1. SrPtGe2Si (I4mm): GGA-PBEsol (remark: without LO-TO splitting) top zone-centre optical mode 345 1/cm
2. PbZn₃Se₂Te₂ (Pm, monoclinic): GGA-PBEsol (remark: without LO-TO splitting) top zone-centre optical mode 226 1/cm
3. KCl (P6₃/mmc, hexagonal): PET-OMat-S (machine-learned potential) (remark: without LO-TO splitting) top zone-centre optical mode 142 1/cm [lab value: KCl (Fm-3m): highest zone-centre phonon 145.4 cm⁻¹]
4. MoN (P6₃/mmc, hexagonal), under biaxial strain of +2.4% in the (11-20) plane, other dimensions fixed: GGA-PBEsol (remark: without LO-TO splitting) top zone-centre optical mode 546 1/cm
5. ordered In₀.₅Ga₀.₅P₀.₅As₀.₅ (P3m1, trigonal), (10-10) in-plane biaxial strain of +0.8%: GFN1-xTB (tight binding) (remark: without LO-TO splitting) top zone-centre optical mode 370 1/cm
6. ScPt₇ (Fm-3m, cubic): GGA-PBEsol (remark: without LO-TO splitting) top zone-centre optical mode 227 1/cm
7. ordered AgGaSe₀.₅S₀.₅Te (C2, monoclinic), (001) in-plane biaxial strain of -0.5%: MACE-MPA-0 (machine-learned potential) (remark: without LO-TO splitting) top zone-centre optical mode 283 1/cm
8. WAs₂ (P6₃/mmc, hexagonal): GGA-PBEsol (remark: without LO-TO splitting) top zone-centre optical mode 335 1/cm
9. CsCl-type PdIn: PET-MAD-S 1.6 (machine-learned potential) (remark: without LO-TO splitting) top zone-centre optical mode 133 1/cm
10. MgTe (P42/mnm): PET-OMat-S (machine-learned potential) (remark: without LO-TO splitting) top zone-centre optical mode 268 1/cm
11. MgMoN₂ (P6₃/mmc, hexagonal), ε_[0001] = +1%, uniaxial: r²SCAN (remark: without LO-TO splitting) top zone-centre optical mode 784 1/cm
12. SrPbMg₂O₂S₂ (P3m1, trigonal): r2SCAN+rVV10 (remark: without LO-TO splitting) top zone-centre optical mode 648 1/cm
13. Pb₃HgS₂Se₂ (R3m, rhombohedral): r²SCAN (remark: without LO-TO splitting) top zone-centre optical mode 225 1/cm
14. wurtzite ZnO (P6₃mc, hexagonal), ε_[11-20] = +1%, uniaxial: GGA-PBEsol (remark: without LO-TO splitting) top zone-centre optical mode 527 1/cm [lab value: ZnO (P63mc): highest zone-centre phonon 552 cm⁻¹ (the silent B1 mode, at 10 K, by inelastic neutron scattering, on a single crystal)]
15. CoAu₂CuSn₂ (Immm, orthorhombic): HSE (remark: not the ground state; doubtful; without LO-TO splitting) top zone-centre optical mode 180 1/cm
16. ordered Mg₀.₄Hg₀.₂Zn₀.₄Se (R3m, rhombohedral): GGA-PBEsol (remark: without LO-TO splitting) top zone-centre optical mode 319 1/cm
17. ordered BiClI₁.₅Br₀.₅ (P1, triclinic): PET-OMat-S+D3(BJ) (machine-learned potential) (remark: without LO-TO splitting) top zone-centre optical mode 203 1/cm
18. CaMo₂O₄ (I4₁/amd, tetragonal), ε_[100] = +3.6%, uniaxial: HSE (remark: without LO-TO splitting) top zone-centre optical mode 592 1/cm
19. Ti₃S₂Se₃Te (P3m1, trigonal), +1.8% [11-20]/[1-100] shear strain: rVV10 (remark: without LO-TO splitting) top zone-centre optical mode 332 1/cm
20. Hg₃S₂Se (Cmc2₁, orthorhombic): r²SCAN (remark: without LO-TO splitting) top zone-centre optical mode 271 1/cm
21. LuMgNO (P4/mmm, tetragonal), under biaxial strain of +3% in the (110) plane, other dimensions fixed: GGA-PBEsol (remark: without LO-TO splitting) top zone-centre optical mode 467 1/cm
22. α-As₂Te₃ (C2/m, monoclinic), under biaxial strain of +2% in the (001) plane, other dimensions fixed: rVV10 (remark: without LO-TO splitting) top zone-centre optical mode 180 1/cm [lab value: unstrained As2Te3 (alpha, monoclinic, C2/m): highest zone-centre phonon 200 cm⁻¹ (powder, 300 K, Raman spectroscopy)]
23. 3R-CuInO₂: SevenNet-0 (machine-learned potential) (remark: without LO-TO splitting) top zone-centre optical mode 643 1/cm [lab value: highest zone-centre phonon 678 cm⁻¹ (3-layer polytype, powder, Raman)]
24. K₂GeH₆ (Fm-3m, cubic), same cell size and shape as K₂SiH₆: HSE (remark: without LO-TO splitting) top zone-centre optical mode 1726 1/cm
25. Ba₂CaCdC₄O₁₂ (Pm, monoclinic): GGA-PBEsol (remark: without LO-TO splitting) top zone-centre optical mode 1516 1/cm
26. SrPt₂Al₉ (P6/mmm, hexagonal): HSE (remark: without LO-TO splitting) top zone-centre optical mode 513 1/cm
27. K₂ZnGeO₄ (I-4, tetragonal), same cell size and shape as K₂CdGeO₄: r²SCAN (remark: without LO-TO splitting) top zone-centre optical mode 742 1/cm [lab value: unstrained K2ZnGeO4 (Pca21): highest zone-centre phonon 801.5 cm⁻¹ (powder, Raman)]
28. CaCo2SiSb (I4mm), +2.4% biaxial strain in the (001) plane: MACE-MPA-0 (machine-learned potential) (remark: without LO-TO splitting) top zone-centre optical mode 318 1/cm
29. HfZr₂PbO₈ (I-42m, tetragonal), under an applied pressure of 5 GPa: r²SCAN (remark: without LO-TO splitting) top zone-centre optical mode 698 1/cm
30. ordered Sn₀.₇₅Ge₀.₂₅S₀.₅Se₁.₅ (P3m1, trigonal), (0001) in-plane biaxial strain of -1.6%: rVV10 (remark: without LO-TO splitting) top zone-centre optical mode 306 1/cm
31. AgHg2InS4 (I-42m), +3% uniaxial strain along [001]: PET-MAD-S 1.6 (machine-learned potential) (remark: without LO-TO splitting) top zone-centre optical mode 297 1/cm
32. Cd₄Zn₂Se₂Te₃S (P1, triclinic), (100) in-plane biaxial strain of +1%: GGA-PBEsol (remark: without LO-TO splitting) top zone-centre optical mode 276 1/cm